DFT results

Within DFT-PBEsol, CSi<sub>3</sub> in #156 is found to have a ρ of 2.744 g/cc, a mean distance to the closest neighbouring atom of 2.023 Å, a lattice constant a of 3.376 Å, a unit-cell parameter c of 5.902 Å and a ⟨d⟩ from the C site to its 4 NNs of 1.995 Å.
Within DFT-PBE, Hf<sub>4</sub>C<sub>3</sub>N in #166 ((0001) plane strained biaxially by -0.5%) is found to have a N(E) within ~0.2 eV of E<sub>F</sub> of 0.153 states/eV per atom, an E(ε) − E(0) of 1.116 meV atom⁻¹ and a ⟨σ<sub>∥</sub>⟩ (tension positive) of -2.811 GPa.
AgSnF<sub>6</sub> in #2 ((001) plane strained biaxially by +1.5%) was studied in DFT (LDA), where its volume per atom equals 13.6 Å^3/atom. When unstrained AgSnF6 (P-1) is measured, the volume is 14.73 Å³/atom (diffraction).
Within HSEsol, a sheet of Cu2WS4 is found to have a calculated minimum direct energy gap of 2.982 eV.
ordered Al<sub>0.25</sub>Sc<sub>0.75</sub>N in #47 was studied in PET-OMat-S (machine-learned potential) (remark: without LO-TO splitting), where its highest-frequency Γ mode without LO–TO splitting equals 673 cm^-1.
Within EAM (force field), L11 PtPd ((0001) plane strained biaxially by -3%) is found to have an E(ε) − E(0) of 33.29 meV atom⁻¹ and a ⟨σ<sub>∥</sub>⟩ (tension positive) of -12.31 GPa.
Within optB88-vdW, Janus SnSSe is found to have an incompressibility of 34 GPa.
WAsI in P-6m2 (at 1 GPa) was studied in PBE+D3(BJ), where its lattice constant a equals 3.340 Å, its unit-cell parameter c equals 12.67 Å, its ρ equals 10.46 g/cc, its mean distance to the closest neighbouring atom equals 2.669 Å, its shortest W nearest-neighbour distance equals 2.548 Å and its distance from W to its farthest first-shell neighbor equals 2.791 Å.
Within DFT-PBEsol, In<sub>3</sub>Cu<sub>5</sub>O<sub>4</sub> in #8 is found to have a lattice constant a of 5.908 Å, a unit cell dimension b of 6.165 Å, a unit-cell parameter c of 10.24 Å, a ρ of 6.467 g/cc, a mean distance to the closest neighbouring atom of 1.916 Å and a conventional unit cell angle β of 90.65 °.
Ge<sub>3</sub>N<sub>2</sub> in #166 was studied in DFT-PBEsol, where its N(E) within ~0.2 eV of E<sub>F</sub> equals 0.297 states/eV per atom.
Within DFT (LDA), neodymium oxyfluoride in #166 (fixed GdOF cell) is found to have a net magnetization of 1.00 Bohr magnetons per atom.
Zr<sub>10</sub>Al<sub>3</sub>Sb<sub>3</sub> in #189 ((0001) plane strained biaxially by +1.2%) was studied in DFT-PBE, where its calculated E<sub>g</sub> equals 0.00 eV.
Within DFT-PBEsol, NiAs-type chromium antimonide is found to have a lattice constant a of 3.945 Å, a unit-cell parameter c of 5.733 Å, a ρ of 7.469 g/cc, a mean distance to the closest neighbouring atom of 2.691 Å and a minimum nearest-neighbour distance for Cr of 2.691 Å. Experiment gives CrSb (P63/mmc) a = 4.11, c = 5.47 Å (NiAs type) and a density of 7.08 g/cm³ (hexagonal).
Within DFT-PBEsol, PtCu2NiSi4 in Pm is found to have a N(E) within ~0.2 eV of E<sub>F</sub> of 0.343 states/eV per atom.
Within DFT-PBE, In2PSb in P3m1 is found to have an incompressibility of 45 GPa.
Within DFT (LDA), cadmium chromium sulfide thiospinel (remark: doubtful: it includes the strain energy of another functional's geometry) is found to have a ΔE<sub>f</sub> of -0.69 eV atom⁻¹.
YGaO<sub>3</sub> in #167 was studied in MACE-MPA-0 (machine-learned potential) (remark: without LO-TO splitting), where its highest-frequency Γ mode without LO–TO splitting equals 684 cm^-1.
PbRu<sub>2</sub>NbO<sub>6</sub> in #123 was studied in DFT (r2SCAN) (remark: doubtful), where its net magnetization equals 0.10 Bohr magnetons per atom.
Within DFT-PBEsol, a 2D sheet of molybdenum ditelluride is found to have an electron affinity of 3.75 eV.
Within HSE06@PBE, α-Ga2O3 in R-3c (+2.4% biaxial strain in the (0001) plane) is found to have a calculated E<sub>g</sub> of 4.00 eV. In the lab, unstrained Ga2O3 (α, corundum, R-3c) shows a band gap of 5.1 eV.
Within GFN1-xTB (tight binding), B<sub>4</sub>N<sub>3</sub>P in #25 (remark: without LO-TO splitting) is found to have a highest-frequency Γ mode without LO–TO splitting of 1514 cm^-1.
B1 germanium carbide was studied in DFT-PBEsol, where its elastic constant C<sub>44</sub> equals 134.4 GPa, its isotropic Poisson ratio (VRH) equals 0.250, its aggregate compressional wave velocity V<sub>P</sub> equals 6.968 km s⁻¹, its transverse elastic wave velocity in the polycrystal equals 4.022 km s⁻¹ and its Debye characteristic temperature from elastic data equals 612.6 K.
FeCoMnNi in #47 was studied in PET-OMat-S (machine-learned potential), where its volume per atom equals 10.8 Å^3/atom.
Fe<sub>2</sub>Co<sub>2</sub>N in #123 was studied in MACE-MPA-0 (machine-learned potential), where its volume per atom equals 10.5 Å^3/atom.
Within revTPSS, Ru<sub>2</sub>PtNi in #47 is found to have a N(E) within ~0.2 eV of E<sub>F</sub> of 1.426 states/eV per atom and a ⟨v<sub>F</sub>⟩ of 2.971 10⁵ m/s.
Within PET-OMat-S (machine-learned potential), NbVN2 in Pmm2 is found to have an incompressibility of 325 GPa.
Within SevenNet-l3i5 (machine-learned potential), LaBiAl<sub>2</sub>O<sub>6</sub> in #225 (fixed LaYAl<sub>2</sub>O<sub>6</sub> cell) is found to have an incompressibility of 212 GPa.
AuGaPAs in #6 was studied in PET-MAD-S 1.6 (machine-learned potential), where its ΔE<sub>f</sub> equals -0.05 eV atom⁻¹.
Within SevenNet-l3i5 (machine-learned potential), Pt<sub>2</sub>Cu<sub>3</sub>Al<sub>5</sub> in #123 is found to have a ΔE<sub>f</sub> of -0.53 eV atom⁻¹.
Within DFT (LDA), ordered Si<sub>0.125</sub>Ge<sub>0.875</sub> in #25 ([100], [010] shear strain component = +1.5%) is found to have a lowest q = 0 optical phonon frequency ν<sub>opt</sub> (minus sign if imaginary) of 76.96 cm^-1.
Within DFT (LDA), TiSi<sub>3</sub>O<sub>8</sub> in #12 (fixed GeSi<sub>3</sub>O<sub>8</sub> cell) is found to have an electron band mass of 2.16 m_0.
CaSc<sub>2</sub>NbO<sub>6</sub> in #155 was studied in DFT-PBE, where its N(E) within ~0.2 eV of E<sub>F</sub> equals 0.426 states/eV per atom.